Simulation summary

YFe3 (space group R-3m); DFT-PBE; calculated bandgap 0.0 eV
NiCuSi2 (space group Pmn2_1, no. 31); DFT (LDA) (remark: doubtful: it includes the strain energy of another functional's geometry); formation energy from the elements -0.2 eV per atom
La2PdCuSb4 (space group P-4m2, no. 115), [110]–[001] shear strain: +3%; PET-MAD-S 1.6 (machine-learned potential); strain energy per atom 1.373 meV atom⁻¹; shear stress 0.629 GPa
InGa7P5As3 (space group Cm, no. 8); SCAN; calculated E_g (direct) 1.040 eV
cubic CsPbCl3 (space group Pm-3m); RPBE; effective mass of electrons 0.32 m_e
Co2Ni3CuAl6 (space group Cm); PET-OMat-S (machine-learned potential); bulk elastic modulus 155 GPa
GeSi3 (space group P2_1/m, no. 11), 1.5 GPa; GFN1-xTB (tight binding); average volume per atom 22 A^3/atom
Ba2ZrSnO6 (space group Fm-3m); r2SCAN0; calculated bandgap 7.2 eV [experiment: BaZr0.5Sn0.5O3 (alloy, Pm-3m): band gap 4.2 eV (UV-vis diffuse reflectance at room temperature)]
GaSe (gallium monoselenide), two-dimensional crystal, uniaxially strained by +0.5% along a shortest lattice vector; GLLB-SC; effective mass of electrons 0.17 m_e
CdSn2ZnO4 (space group Pmm2, no. 25); DFT-r2SCAN; N(E) within ~0.2 eV of E_F 0.104 states/eV per atom
In4Ga2Se5S, two-dimensional crystal, under an in-plane biaxial strain of +0.75%; PBE+D3 (remark: doubtful); conduction band minimum below the vacuum level 4.1 eV
TiSiC2 (space group R3m), +1.6% uniaxial strain along [0001]; PET-OMAD-S (machine-learned potential) (remark: without LO-TO splitting); ω_max(Γ) 729 cm^-1
MnFeAlSb (space group P21), +3% uniaxial strain along [001], other dimensions held; DFT-PBE; average nearest-neighbor distance ⟨d_NN⟩ 2.518 Å; minimum first-shell distance around Al 2.467 Å; maximum first-shell bond length around aluminum 3.172 Å
MgRh6P4 (space group P-6m2, no. 187), +2% isotropic strain within the (0001) plane; PET-MAD-S 1.6 (machine-learned potential); strain energy per atom 8.469 meV atom⁻¹; average in-plane normal stress (+ tensile, − compressive) 4.695 GPa
Na2H4NiSe2O10 (space group P-1, no. 2); r2SCAN0; calculated bandgap 6.1 eV
MgZnO2 (space group C2/m, no. 12), +3% equibiaxial strain in (001), other strain components zero; rigid-ion Morse (force field); strain energy per atom 19.95 meV atom⁻¹; average in-plane normal stress (+ tensile, − compressive) 10.53 GPa